Computed values

When Ir1 K1 S2 in R3m (+3% uniaxial strain along [0001]) is calculated with SCAN, the volume is 20.3 Å³/atom. When Al3 Ga1 In2 N6 in P3m1 is calculated with GGA-PBEsol, the transverse speed of sound in a polycrystal is 3.988 km/s and the elastic Debye temperature is 575.0 K. We ran GGA-PBEsol on Bi2 S6 Sb1 Sc1 in P1 and found that its mean electron effective mass is 0.55 m_e. We ran r²SCAN on alpha-cristobalite SiO2 in P41212 (+3% uniaxial strain along [001]) and found that its lowest optical phonon at the zone centre (negative if imaginary) is 25.92 cm⁻¹. When As5P3 in P3m1 (+1% uniaxial strain along [11-20]) is calculated with r2SCAN+D3(BJ), the volume is 23.3 Å³/atom. We ran GGA-PBEsol on Cr1 Ti2 in Cmcm (-1% biaxial strain in the (001) plane) and found that its volume is 14.5 Å³/atom. When Pd2 V1 in Cmcm (on the lattice of VCu2) is calculated with r²SCAN (remark: without LO-TO splitting), the highest zone-center phonon frequency is 326 cm-1. We ran HSE12s+SOC on Nb1 Ni1 Ta1 in Fmmm and found that its density of states within about 0.2 eV of the Fermi level is 0.865 states/eV per atom. We ran OFR2 on B1 Hf5 N4 in I4/m (at 6 GPa) and found that its calculated band gap is 0.00 eV. When Mo1 Si8 V1 W2 in Cmmm is calculated with r²SCAN, the phonon-limited resistivity at 300 K is 25.0 μΩ cm. When Br1 Cr1 S1 in Pmmn is calculated with HISS, the calculated band gap is 2.27 eV. Experimentally, it has a band gap of 1.54 eV (FeOCl-type layered, scanning tunnelling spectroscopy). We ran evGW0@r2SCAN on Al1 As1 Ga1 N1 in Cc (on the lattice of GaAlNP) and found that its calculated smallest direct gap is 2.193 eV.